{"formula": "Mg1 Rh5", "sg": "P-62m", "xc": "DFT (PBEsol)", "electronic DOS in a window of about ±0.2 eV centered on the Fermi energy [states/eV per atom]": 1.217}
{"formula": "Cd1 In1 La1 Sr1", "sg": "F-43m", "xc": "DFT (PBEsol)", "C44 [GPa]": 32.00, "polarization-averaged intraband plasma energy [eV]": 2.965, "mean ρ0 × λ over crystal directions [10⁻¹⁶ Ω m²]": 26.29, "isotropic Poisson ratio (VRH)": 0.269, "longitudinal wave speed cL in a polycrystal [km s⁻¹]": 3.405, "shear sound speed (polycrystalline) [km s⁻¹]": 1.915}
{"formula": "Pb5 S3 Se2", "sg": "R-3m", "case": "uniaxially strained by -3% along [0001]", "xc": "r2SCAN+rVV10", "energy difference ΔE with respect to the unstrained lattice [meV atom⁻¹]": 3.853, "uniaxial tensile stress (negative in compression) [GPa]": -1.453}
{"formula": "As2 Ca1 Sr1 Zn1", "sg": "Cmc2_1", "case": "+1.6% (100) biaxial strain, out-of-plane dimension fixed", "xc": "PET-OMAD-S (machine-learned potential)", "remark": "without LO-TO splitting", "top zone-centre optical mode [cm-1]": 246}
{"formula": "LaYAl2", "sg": "P4/mmm", "xc": "LDA (VWN)", "electronic DOS in a window of about ±0.2 eV centered on the Fermi energy [states/eV per atom]": 0.479}
{"formula": "zinc-blende aluminium phosphide", "case": "ε_biax = -3% in the (111) plane", "xc": "r2SCAN meta-GGA", "lowest optical phonon frequency at Γ (imaginary shown as negative) [cm-1]": 457.6, "one-third of the trace of the high-frequency dielectric tensor": 7.338, "orientation-averaged phonon thermal conductivity at 300 K [W m⁻¹ K⁻¹]": 108.2, "lattice thermal conductivity κ⊥ (normal to c) at 300 K [W m⁻¹ K⁻¹]": 107.9, "lattice thermal conductivity in the c direction at 300 K [W m⁻¹ K⁻¹]": 108.7, "average lattice thermal conductivity of the isotopically pure crystal at 300 K [W m⁻¹ K⁻¹]": 108.2, "experiment": "unstrained AlP (zinc-blende, F-43m): electronic permittivity 7.5; unstrained AlP (zincblende, F-43m): thermal conductivity 0.9 W/(cm K)"}
{"formula": "Ag1 Cu1 Pt1 Sb1", "sg": "F-43m", "xc": "DFT (PBEsol)", "electronic DOS in a window of about ±0.2 eV centered on the Fermi energy [states/eV per atom]": 0.306, "average vF [10⁵ m/s]": 6.930}
{"formula": "Be1 Mn1 O4 Zn2", "sg": "I-42m", "xc": "DFT (PBEsol)", "ΔHf [eV per atom]": -1.71}
{"formula": "Ag1 Au1 Sc2", "sg": "Fm-3m", "case": "in the unit cell of MgSc2Au", "xc": "HSE06 hybrid DFT", "calculated bandgap [eV]": 0.00}
{"formula": "nickel disilicide (NiSi2)", "sg": "Fm-3m", "xc": "rVV10", "remark": "without LO-TO splitting", "top zone-centre optical mode [cm-1]": 301}
{"formula": "Cd1 La3 Sn2 Zn1", "sg": "Imm2", "xc": "r2SCAN meta-GGA", "volume per atom [Å³ per atom]": 29.9}
{"formula": "Cd1 Mg3 Te4", "sg": "P-43m", "xc": "PET-MAD-S 1.6 (machine-learned potential)", "orientation-averaged phonon thermal conductivity at 300 K [W m⁻¹ K⁻¹]": 7.208, "average lattice thermal conductivity of the isotopically pure crystal at 300 K [W m⁻¹ K⁻¹]": 7.407}
{"formula": "Cr3Si-type Ti3Pt", "case": "+1.5% [001]/[110] shear strain", "xc": "HSE06 hybrid DFT", "remark": "without LO-TO splitting", "top zone-centre optical mode [cm-1]": 308}
{"formula": "rhodium orthovanadate (RhVO4)", "sg": "I4_1md", "xc": "DFT (PBEsol)", "calculated bandgap [eV]": 0.24}
{"formula": "Ba2 La1 O4 Sr1", "sg": "C2/m", "xc": "AM05", "electronic DOS in a window of about ±0.4 eV centered on the Fermi energy [states/eV per atom]": 0.235}
{"formula": "Al3 As1 Sb2", "sg": "Pmm2", "xc": "DFT (PBEsol)", "remark": "without LO-TO splitting", "top zone-centre optical mode [cm-1]": 350}
{"formula": "η-trimanganese dinitride", "case": "ε_biax = +3% in the (001) plane", "xc": "r2SCAN meta-GGA", "net magnetic moment μ [μB/atom]": 0.00}
{"formula": "rock-salt indium(II) selenide", "sg": "Fm-3m", "xc": "DFT-LDA", "electronic DOS in a window of about ±0.2 eV centered on the Fermi energy [states/eV per atom]": 0.466, "average vF [10⁵ m/s]": 9.114}
{"formula": "Mg1 S4 W1", "sg": "P2/c", "case": "ε_biax = -1.5% in the (100) plane", "xc": "r2SCAN meta-GGA", "d_max from W to its first coordination shell [Å]": 2.557, "strain perpendicular to the (100) plane [%]": 1.626}
{"formula": "Cl7 Rb1 Sc2", "sg": "Cmmm", "case": "+3% (001) biaxial strain, out-of-plane dimension fixed", "xc": "r2SCAN meta-GGA", "remark": "without LO-TO splitting", "top zone-centre optical mode [cm-1]": 273}
{"formula": "polar orthorhombic hafnium dioxide", "sg": "Pca2_1", "xc": "r2SCAN meta-GGA", "calculated bandgap [eV]": 4.94, "experiment": "HfO2 (phase not stated): band gap 5.5 eV"}
{"formula": "Al4 Hf1 Zr1", "sg": "F-43m", "xc": "DFT (PBEsol)", "polarization-averaged intraband plasma energy [eV]": 1.658, "mean ρ0 × λ over crystal directions [10⁻¹⁶ Ω m²]": 57.36, "isotropic Poisson ratio (VRH)": 0.180, "longitudinal wave speed cL in a polycrystal [km s⁻¹]": 6.460, "shear sound speed (polycrystalline) [km s⁻¹]": 4.034, "elastic Debye temperature θD [K]": 513.2}
{"formula": "Mg2AsH", "sg": "R-3m", "xc": "SCAN", "ΔHf [eV per atom]": -0.50}
{"formula": "BaZnBO3F", "sg": "P-6", "case": "+3% biaxial strain in the (11-20) plane", "xc": "TASK", "calculated bandgap [eV]": 5.80, "experiment": "unstrained BaZnBO3F (P-6): optical gap 5.56 eV (UV cut-off)"}